Calculated properties

At the GFN1-xTB (tight binding) level, SnSiGe2 [Cm] shows a bulk modulus B of 71 GPa.
According to PBE, a 2D sheet of TaRhS4 has an ionisation energy of 5.9 eV.
According to PBE, the SnGe2SeTe2 (11-20) surface [P3m1] (8.5 Å thick film) has a conduction band minimum below the vacuum level of 4.1 eV.
According to RPBE, a (0001) thin film of cobalt (thickness ≈ 8 Å, Cu substituted for the outermost Co) has a density of electronic states g(E) within roughly 0.2 eV on either side of the Fermi level of 0.505 states/eV per atom, a spin polarization near EF of -32.83 % and a max. atomic spin moment ms of 1.567 μB.
At the HSE03 level, the (100) surface of GeSc2Se2Te2 [Imm2] (5.7 Å film) shows an ionisation energy of 5.0 eV.
According to PBE0@PBE, a (11-20) film of KO3Br (about 12 Å thick, with Se for the outermost O) has an ionisation energy of 6.9 eV.
At the PBEsol level, a neutral missing silicon atom (v_Si) (site 1 of 3) in Ge3Si [Cm] (supercell of 36 atoms) shows an average outward displacement of the defect's nearest neighbors of -0.323 Å and a max. displacement of host atoms of 0.339 Å.
At the PBEsol level, Al6SbAs4P [Cm] shows a mean nearest-neighbour (NN) distance of aluminum for a coordination number of 4 of 2.478 Å.
At the PBE+U level, an oxygen-for-fluorine substitution (O_F) (1-fold site) in a sheet of vanadium tetrafluoride (x_O = 6.25%) (remark: doubtful) shows a conduction band minimum below the vacuum level of 6.8 eV.
According to PBE+D3, a neutral missing calcium atom (v_Ca) (next to 6 Cl) in a sheet of CaFCl (supercell of 36 atoms) (remark: doubtful) has a WF of 7.9 eV.
Measurements on LuTaO4 (P2/c) find a volume of 11.92 Å³/atom (diffraction). At the PBE level, lutetium tantalate [P2/c] shows a mean atomic volume of 12 A^3/atom.
At the PBE level, ZrSn3O8 [I-42m] shows a direction-averaged optical dielectric constant of 5.423 and a directionally averaged long-wavelength refractive index of 2.329.